First-principles data

| Formula | Symmetry | System | experimental value | Method | Remark | Valence band maximum below the vacuum level [eV] |
|---|---|---|---|---|---|---|
| SiGeC2 | P-4m2, #115 | (100) facet, H-passivated thin film, t = 7.9 Å | - | LDA | - | 4.87 |
| Ag2Se | P212121, #19 | (100) facet, d_slab = 9.0 Å | - | LDA | - | 5.53 |
| InGaTe5 | I-4 | (100) surface, 15.9 Å film | - | r²SCAN | - | 5.68 |
| In2BAs3 | Imm2, #44 | (100) facet, d_slab = 9.8 Å | - | GGA-PBEsol | - | 4.85 |
| In2SeS | P3m1, #156 | sheet, 4 layers thick | - | r2SCAN+D4 | doubtful | 5.76 |
| cubic AlN | F-43m, #216 | (110) facet, d_slab = 7.8 Å | AlN (P63mc): ionisation energy = 9.5 eV (air-exposed epitaxial film, unchanged after sputter and anneal, synchrotron ARUPS) | RPBE | - | 5.42 |
| MgSiO3 | R3c | (11-20) surface, 7.3 Å film | - | r2SCAN+rVV10 | - | 6.94 |
| orthorhombic CsPbBr3 | Pnma | (010) surface, 4.5 Å film | CsPbBr3 (orthorhombic perovskite, Pnma): ionisation energy = 5.61 eV (film, UPS) | HSE | - | 6.96 |
| Sb2S2BrI | - | Se substituting for I in a sheet, 16.7% Se | - | GGA-PBE | doubtful | 5.44 |
| Ge3C | P3m1, #156 | (11-20) facet, d_slab = 7.2 Å | - | GGA-PBEsol | - | 4.45 |
| 1T-SnSe2 | P-3m1 | sheet, 1 layer | - | HSEsol | - | 6.54 |
| InGaSbAs | R3m | (11-20) surface, 6.5 Å film | - | LDA | - | 4.95 |
| C | - | substitutional phosphorus impurity (P_C) in a sheet, site fraction 1/32 | - | GGA-PBEsol | - | 4.42 |
| PbF4 | I4/mmm, #139 | sheet, 3 layers thick | - | PBE0@PBE | doubtful: the k-points may have missed a band edge, or a crossing of bands | 12.94 |
| SnSb2S2Te2 | R3m | sheet, 1 layer | - | LDA | doubtful | 5.38 |
| SrCaSi | Pnma, #62 | (100) facet, d_slab = 8.1 Å | - | LDA | - | 2.37 |